Computed values

With DFT (PBE), we obtain for GeTiO$_3$ (Amm2) (P = 8 GPa) a longest distance from Ge to its first shell of neighbours of 1.938 Å and a change in volume of -7.378 %.

Calculations on CuAu-ordered InGaP$_2$ with PET-OMAD-S+D3(BJ) (machine-learned potential) yield a volume of 22.0 Å³/atom.

Calculations on NbV₂ReS₈ (P3m1) with PBE+D3(BJ) yield a density of states within about 0.4 eV of the Fermi level of 0.581 states/eV per atom and a spin polarisation near the Fermi level of -6.38 %.

With DFT (r2SCAN), we obtain for CoNi$_3$Cu$_8$ (Pm$\bar{3}$m) (remark: doubtful: it includes the strain energy of another functional's geometry) a formation energy of 0.52 eV/atom.

Calculations on pyrochlore La$_2$Zr$_2$O$_7$ (+1.5% uniaxial strain parallel to [001]) with DFT (PBE) (remark: doubtful) yield a hole mass (harmonic mean over directions) of 0.819 m_e.

With SevenNet-0 (machine-learned potential), we obtain for Hf$_6$TiC$_7$ (R$\bar{3}$m) (remark: without LO-TO splitting) a highest zone-center phonon frequency of 675 cm-1.

Calculations on Zr$_3$WRu$_2$Si$_3$ (Amm2) (under biaxial strain of +1% in the (100) plane) with MACE-MPA-0 (machine-learned potential) yield a volume of 16.4 Å³/atom.

Calculations on LaScO$_3$ (C2/m) with MACE-MPA-0 (machine-learned potential) (remark: without LO-TO splitting) yield a highest zone-center phonon frequency of 566 cm-1.

With PW91, we obtain for NbSi3C2Ge2 (P3m1) (at 2 GPa) a computed band gap of 0.00 eV.

With PW91, we obtain for rock-salt NaF a computed band gap of 6.08 eV. As measured, it has a band gap of 11.0 eV.

With DFT (r2SCAN), we obtain for TiSi2O6 (C222) a hole mass (harmonic mean over directions) of 2.130 m_e.

With MACE-MPA-0 (machine-learned potential), we obtain for SrVS3 (P63/mmc) an elastic constant C11 of 61.94 GPa, an elastic constant C12 of 42.80 GPa, an elastic constant C13 of 22.88 GPa, an elastic constant C33 of 91.51 GPa and an elastic constant C44 of -18.80 GPa.

Calculations on CuAu-ordered InGaSb$_2$ (under biaxial strain of -2% in the (001) plane) with DFT-LDA yield a volume of 30.1 Å³/atom.

Calculations on Zr$_3$TiSe$_8$ (Pmm2) with r2SCAN0 yield a computed band gap of 2.04 eV.

Calculations on 6H-SiC (P63mc (form 1) before relaxation) with HSE06+D4 yield a computed band gap of 2.94 eV. In the lab, it shows a band gap of 3.0 eV (6H, UV-Vis-NIR transmission).

With Stillinger-Weber (force field), we obtain for Hg$_4$Zn$_4$S$_7$Se (P3m1) (uniaxial [0001] strain of -4.5%, laterally clamped) a lowest optical phonon at the zone centre (negative if imaginary) of 26.51 cm⁻¹.